Calculated properties

Task: estimate the r²SCAN result for YCu2O4 (No. 88).
Answer: Neel temperature 26 K, mean field temperature 38 K, Curie Weiss temperature 13 K, fastest magnon speed 7.0 km/s and slowest magnon speed 4.0 km/s

Task: estimate the r²SCAN result for BaMn2V2O8 (I41/acd).
Answer: Neel temperature 62 K, mean field temperature 246 K, Curie Weiss temperature -250 K, magnon bandwidth 25 meV, fastest magnon speed 7.8 km/s and slowest magnon speed 3.4 km/s
In experiments on it, the Néel temperature is 37 K (for Mn, of the Mn moments).

Task: estimate the r²SCAN result for ordered Sr0.375Ca0.625MnO3 (No. 123).
Answer: Neel temperature 116 K, mean field temperature 186 K, Curie Weiss temperature -284 K, magnon bandwidth 35 meV and fastest magnon speed 11 km/s

Task: estimate the r²SCAN result for Sr2Mn2Si2C (No. 12).
Answer: Neel temperature 865 K, fastest magnon speed 59 km/s and slowest magnon speed 40 km/s